First-principles data

| formula | symmetry | system | functional | remark | V/N [Å³/atom] | observed |
|---|---|---|---|---|---|---|
| rhombohedral ordered Cd0.8Hg0.2Se | R3m | - | HSE | - | 29 | - |
| rutile HfO2 | P42/mnm | -2% biaxial strain in the (001) plane | GGA-PBEsol | - | 12 | unstrained HfO2 (P21/c): volume 11.53 Å³/atom (diffraction) |
| rhombohedral Mg2CdS2Se | R3m | at 4 gigapascals | r²SCAN | - | 23 | - |
| D03 AlCu3 | - | -0.75% [111] uniaxial strain | MS-PBEl | - | 12 | - |
| monoclinic ordered In0.75Al0.25Sb0.75As0.25 | Cm | -1.5% [100] uniaxial strain | DFT-LDA | - | 30 | - |
| rhombohedral RuLaSrBaO6 | R3 | -1.5% [11-20] uniaxial strain | HSE | not the ground state | 15 | - |
| HfFeIrIn | F-43m | +2.4% biaxial strain in the (110) plane | OFR2 | - | 16 | - |
| A15 V3Ga | Pm-3n | +3% biaxial strain in the (001) plane | r²SCAN | - | 14 | - |
| tetragonal InTlK2Cl8 | I-4 | - | DFT-LDA | - | 27 | - |
| rhombohedral Sn4Cu2Pd | R-3m | - | SevenNet-0 (machine-learned potential) | - | 21 | - |
| monoclinic GaInSTe2 | Cc | - | GGA-PBEsol | - | 30 | - |
| tetragonal ordered GaP0.25As0.75 | I-42m | - | GFN1-xTB (tight binding) | - | 24 | - |
| Bi2TiO5 | Cmc21 | - | GGA-PBEsol | - | 15 | - |
| GeS2 | Fdd2 | +0.8% uniaxial strain along [010] | GGA-PBEsol | - | 28 | unstrained GeS2 (Fdd2): volume 24.82 Å³/atom (diffraction) |
| orthorhombic ZnSbS | Pmn2_1 | - | GGA-PBEsol | - | 23 | - |
| hexagonal Nb3N | P-6m2 | - | optB88-vdW | - | 15 | - |
| tetragonal Ga3IrLa | I4mm | - | r²SCAN | - | 20 | - |
| rhombohedral BiY2Te | R-3m | - | rVV10+U | - | 31 | - |
| Lu2C3N6 | C2/m | - | PET-MAD-S 1.6 (machine-learned potential) | - | 12 | Lu2C3N6 (R32): volume 15.16 Å³/atom (293 K, diffraction) |
| MgMoN2 | P63/mmc | - | PET-OMat-S (machine-learned potential) | - | 10 | volume 9.68 Å³/atom (298 K, diffraction) |
| K2SrTa2O7 | I4/mmm | - | MACE-MPA-0 (machine-learned potential) | - | 15 | volume 14.42 Å³/atom (diffraction) |
| tetragonal ordered Hg0.2Zn0.8Te | I-4m2 | at 6 gigapascals | r²SCAN | - | 27 | - |
| cubic CuTa3 | Pm-3n | - | PET-OMAD-S (machine-learned potential) | - | 16 | - |
| tetragonal ZnBeGe2As4 | I-4 | +0.5% [110] uniaxial strain | SevenNet-l3i5+D3(BJ) (machine-learned potential) | - | 21 | - |
| tetragonal SnHf3O8 | I-42m | - | r²SCAN+D3(BJ)-ATM | - | 11 | - |
| trigonal Zr2Te | P-3m1 | - | SevenNet-l3i5 (machine-learned potential) | - | 24 | - |
| rhombohedral NiFe3Ta2 | R-3m | - | PET-OMat-S (machine-learned potential) | - | 13 | - |
| Sr3SSe2 | P-3m1 | at 0.5 GPa | r²SCAN | - | 29 | - |
| tetragonal ordered InAs0.8Sb0.2 | I-4m2 | - | SOGGA | - | 29 | - |
| tetragonal IrLaSi3 | I4mm | - | PET-OMat-S (machine-learned potential) | - | 18 | volume 17.99 Å³/atom (diffraction) |
| V2CGe | P63/mmc | at 6 GPa | PET-OMat-S (machine-learned potential) | - | 12 | - |
| cubic SnRuMn2 | F-43m | - | r²SCAN+rVV10 | - | 16 | - |